DFT results

Sc4C2BiS (P-6m2) by r2SCAN meta-GGA => scandium 3d density of states at the Fermi energy per eV per scandium atom 0.32, carbon 2p density of states at the Fermi energy per eV per carbon atom 0.014, bismuth 6s density of states at the Fermi energy per eV per bismuth atom 0.011, bismuth 6p density of states at the Fermi energy per eV per bismuth atom 0.23, sulfur 3p density of states at the Fermi energy per eV per sulfur atom 0.018
CrNi$_6$Ag (P4/mmm, #123) by r2SCAN meta-GGA => spontaneous magnetization 0.29 T, degree of spin polarisation at the Fermi energy -53 %
HfNbMo2 (P4/mmm) by r2SCAN meta-GGA => magnitude of C$_Q$(Nb) 1.23 MHz, Nb NQR frequency ν$_{NQR}$ (highest line) 0.206 MHz, Mo-site V$_{zz}$ 0.59 ×10²¹ V/m², Mo quadrupolar asymmetry parameter η$_Q$ 0.00, magnitude of C$_Q$(Mo) 0.315 MHz, Mo NQR frequency ν$_{NQR}$ (highest line) 0.094 MHz
La$_2$Pd$_2$In$_3$ (C2/m, #12) by r2SCAN meta-GGA => unscreened free-carrier plasma energy ħω_p 3.55 eV, smallest principal Drude plasma energy ħω_p 3.28 eV, lowest bulk plasmon energy 11.63 eV, plasmonic FOM (−Re ε/Im ε) at 633 nm 0.36, solar energy absorption of an opaque layer 40 %, daylight transmission at 10 nm thickness 28 %
Sr$_2$Zn$_6$Si$_3$ (P$\bar{6}$2m, #189) by r2SCAN meta-GGA => unscreened free-carrier plasma energy ħω_p 2.97 eV, smallest principal Drude plasma energy ħω_p 2.07 eV, lowest bulk plasmon energy 13.10 eV, interband threshold energy E$_{ib}$ 0.40 eV, solar energy absorption of an opaque layer 51 %, daylight transmission at 10 nm thickness 18 %
Sc$_2$Rh$_3$Al$_9$ (C2/c, #15) by r2SCAN meta-GGA => density of states at the Fermi level 0.34 per eV per atom
MgAl$_2$Te$_4$ (I$\bar{4}$2m, #121) by r2SCAN+rVV10 => Mg-site V$_{zz}$ -0.34 ×10²¹ V/m², Mg quadrupolar asymmetry parameter η$_Q$ 0.00, magnitude of C$_Q$(Mg) 1.65 MHz, Mg NQR frequency ν$_{NQR}$ (highest line) 0.494 MHz, Al-site V$_{zz}$ 0.092 ×10²¹ V/m², Al quadrupolar asymmetry parameter η$_Q$ 0.00
RhPdBi (P4/nmm, #129) by r2SCAN meta-GGA => rhodium 4d density of states at the Fermi energy per eV per rhodium atom 0.31, palladium 4d density of states at the Fermi energy per eV per palladium atom 0.21, bismuth 6s density of states at the Fermi energy per eV per bismuth atom 0.033, bismuth 6p density of states at the Fermi energy per eV per bismuth atom 0.20
InSe3 (P1) by r2SCAN+rVV10 => bulk modulus B 20 GPa
KNa$_2$AlO$_3$ (Pnma, #62) by HSE06 hybrid DFT => computed smallest direct gap 4.87 eV, computed energy gap including spin-orbit interaction 4.83 eV
CuAg8 (I4/mmm) by r2SCAN meta-GGA => L* 97, CIE a* -2, CIELAB b* (+ yellow, − blue) 11, C* (CIELAB color) 11
ScTa$_2$C$_3$ (Immm, #71) by r2SCAN meta-GGA (remark: metallic, and in good metals electrons carry most of the heat) => ratio of bulk modulus to shear modulus 1.30, longitudinal wave velocity 7.29 km/s, S-wave velocity V$_S$ 4.49 km/s, average speed of sound 4.96 km/s, T$_D$ 656 K, κ$_L$,min 1.8 W/(m·K)
La$_2$Si$_2$O$_7$ (P2$_1$/c, #14) by r2SCAN meta-GGA => m$_e$* at 6° from a 0.59 m_e, effective mass of electrons at an angle of 6° to the normal of the ab plane 0.82 m_e, effective mass of electrons along the crystallographic b axis 0.85 m_e
Hf (Fm$\bar{3}$m, #225) by r2SCAN meta-GGA => computed energy gap including spin-orbit interaction 0.00 eV [measured: Hf (P63/mmc): band gap = 0 eV (a metal, no gap)]
Ag2BiTeO6 (R-3) by r2SCAN meta-GGA => resistivity–mean free path product along the worst axis 63.2 ×10⁻¹⁶ Ω m², spin polarization P of the electric current -12 %
Sr$_3$Ge$_5$ (Cmcm, #63) by r2SCAN meta-GGA => intensity reflection coefficient at 450 nm 48 %, intensity reflection coefficient at 550 nm 44 %, intensity reflection coefficient at 633 nm 40 %, intensity reflection coefficient at 650 nm 40 %
CsMo$_6$Te$_7$ (R$\bar{3}$, #148) by r2SCAN+rVV10 => molybdenum 4d density of states at the Fermi energy per eV per molybdenum atom 0.39, tellurium 5s density of states at the Fermi energy per eV per tellurium atom 0.005, tellurium 5p density of states at the Fermi energy per eV per tellurium atom 0.27
Ge2SiSe4 (P21/c) by r2SCAN+rVV10 => nearest-neighbour bond length d(Si–Se) 2.27 Å, nearest-neighbour bond length d(Ge–Se) 2.56 Å
AgCuS$_4$ (P2/c, #13) by HSE06 hybrid DFT => computed smallest direct gap 0.83 eV, computed energy gap including spin-orbit interaction 0.31 eV, computed minimum direct band gap with spin-orbit coupling 0.83 eV
Sr3NbAs3O (Pnma) by r2SCAN+rVV10 => elastic constant C$_{11}$ 98.8 GPa, elastic constant C$_{12}$ 24.2 GPa, elastic constant C$_{13}$ 19.4 GPa, elastic constant C$_{22}$ 112 GPa, elastic constant C$_{23}$ 32.2 GPa, elastic constant C$_{33}$ 83.1 GPa
K2VBr5 (C2) by r2SCAN+U+rVV10 => magnetic moment per atom 0.00 μB per atom
KNiRhF$_6$ (Imma, #74) by r2SCAN+U shifted to the HSE06 gap => long-wavelength refractive index 1.58, high-frequency dielectric constant 2.50, RI at 589 nm 1.61, zero-frequency electronic birefringence Δn(0) 0.045, Δn at 589 nm 0.064, Abbe number (ν$_d$) 29
Sb$_3$Te$_2$S (P$\bar{3}$m1, #164) by r2SCAN+rVV10 => solar energy absorption of an opaque layer 42 %, daylight transmission at 10 nm thickness 10 %, width of the energy range where the principal components of Re ε differ in sign 0.00 eV, ⟨ε$_2$^inter⟩ (800–2500 nm) 15
CaSc$_2$HfO$_6$ (R3, #146) by r2SCAN meta-GGA => elastic constant C$_{11}$ 302 GPa, elastic constant C$_{12}$ 145 GPa, elastic constant C$_{13}$ 98.6 GPa, elastic constant C$_{33}$ 227 GPa, elastic constant C$_{44}$ 75.6 GPa, elastic constant C$_{14}$ 10.6 GPa